First-principles data

Crystal & Symmetry & System & Theory & Remark & Result & lab value \\
\hline
zinc-blende BP & F-43m & - & GW (G₀W₀@PBEsol) & - & theoretical minimum direct energy gap 4.269 eV & BP (F-43m): smallest direct gap 4.25 eV (film, photo- and electroreflectance) \\
monoclinic W$_{2}$MoReSe$_{8}$ & Pm & - & optB88-vdW & doubtful: it includes the strain energy of another functional's geometry & formation enthalpy -0.44 eV per atom & - \\
orthorhombic ordered Ta$_{0.25}$Nb$_{0.75}$C & Pmmm & - & MACE-MPA-0 (machine-learned potential) & without LO-TO splitting & highest optical phonon frequency at Γ 639 cm-1 & - \\
CdZnS2 & P3m1 & -1.2% biaxial strain in the (10-10) plane & PBE0@PBE & - & theoretical energy gap 2.93 eV & - \\
RbKMg2F6 & Fm-3m & - & HSE06@PBE & - & theoretical energy gap 9.59 eV & - \\
Mn2BiBr & P3m1 & - & DFT-LDA & - & V/N 21.0 Å³/atom & - \\
Ruddlesden-Popper Sr2SnO4 & I4/mmm & +1% biaxial strain in the (001) plane & r2SCAN meta-GGA & - & average electron effective mass 0.37 m0 & - \\
nitratine (NaNO3) & R-3c & +2.25% shear strain between [0001] and [11-20] & DFT-LDA & - & average electron effective mass 2.27 m0 & - \\
orthorhombic PdAuSn$_{4}$Sb$_{4}$ & C222 & uniaxial strain ε = -1.2% along [010] & MACE-MPA-0 (machine-learned potential) & - & strain energy 0.539 meV per atom; applied uniaxial stress (σ > 0 for tension) -0.562 GPa & - \\
monoclinic W$_{3}$GeSi$_{5}$ & Cm & uniaxial strain ε = -1.5% along [010] & DFT-LDA & - & strain energy 4.576 meV per atom; applied uniaxial stress (σ > 0 for tension) -7.344 GPa & - \\
tetragonal PdHgPb$_{4}$ & I422 & uniaxial strain ε = -2% along [001] & PET-OMat-S (machine-learned potential) & - & strain energy 2.974 meV per atom; applied uniaxial stress (σ > 0 for tension) -1.741 GPa & - \\
monoclinic Hf$_{2}$NbTi$_{3}$C$_{6}$ & C2/m & - & MACE-MPA-0 (machine-learned potential) & without LO-TO splitting & highest optical phonon frequency at Γ 690 cm-1 & - \\
hexagonal InGaO$_{3}$ & P6$_{3}$/mmc & (0001)-plane biaxial strain: +0.8% & DFT-LDA & - & hole effective mass m$_{h}$* harmonically averaged over directions 1.532 m0; strain energy 1.425 meV per atom; ⟨σ$_{∥}$⟩ (tension positive) 2.502 GPa & - \\
BaBiO2I & Cmcm & - & DFT (PBEsol) & without LO-TO splitting & highest optical phonon frequency at Γ 513 cm-1 & - \\
orthorhombic HfSiO$_{4}$ (hafnium silicate) & Cmmm & uniaxial strain ε = +1.5% along [001] & DFT (PBE) & - & lowest optical phonon frequency at Γ (imaginary shown as negative) 152.2 cm-1 & - \\
monoclinic Ga$_{2}$Al$_{2}$SnO$_{8}$ & C2/m & uniaxial strain ε = +1% along [001] & DFT (PBE) & - & cell length a 12.01 Å; b-axis lattice constant 3.062 Å; cell length c 9.704 Å; density 4.935 g/cm3; average nearest-neighbor distance 1.892 Å; shortest Sn–neighbor distance in the first coordination shell 2.057 Å & - \\
orthorhombic CsAlHf$_{2}$S$_{5}$O & Amm2 & - & HSE06@PBE & - & theoretical minimum direct energy gap 2.387 eV & - \\
trigonal Sr$_{3}$GeS & P3m1 & - & MS2 & - & theoretical energy gap 0.66 eV & - \\
orthorhombic V$_{12}$AlSn$_{3}$ & Pmmm & (100)-plane biaxial strain: +0.75% & DFT (PBE) & doubtful & DOS within ~0.4 eV of E$_{F}$ 1.274 states/eV per atom & - \\
cubic double perovskite Sr$_{2}$FeCoO$_{6}$ & - & - & PBE+U & - & net magnetic moment μ 0.63 Bohr magnetons per atom & SrFe0.5Co0.5O3 (alloy, Pm-3m): saturation moment per atom 0.6 μB \\
rhombohedral Cr$_{2}$PCl & R3m & - & rev-vdW-DF2 & - & formation enthalpy 0.07 eV per atom & - \\
wurtzite cadmium telluride & - & - & DFT (PBEsol) & - & theoretical minimum direct energy gap 0.683 eV & CdTe (P63mc): band gap 1.47 eV (film, UV-Vis absorption) \\
monoclinic TaNbO$_{5}$ & P2$_{1}$/m & (001)-plane biaxial strain: -1.5% & PET-OMAD-S (machine-learned potential) & - & V/N 13.5 Å³/atom & - \\
1T-tin diselenide & - & - & PBE+D3 & - & theoretical minimum direct energy gap 0.710 eV & smallest direct gap 1.62 eV (CdI2 type, single crystal, 300 K, forbidden direct transitions, optical absorption edge) \\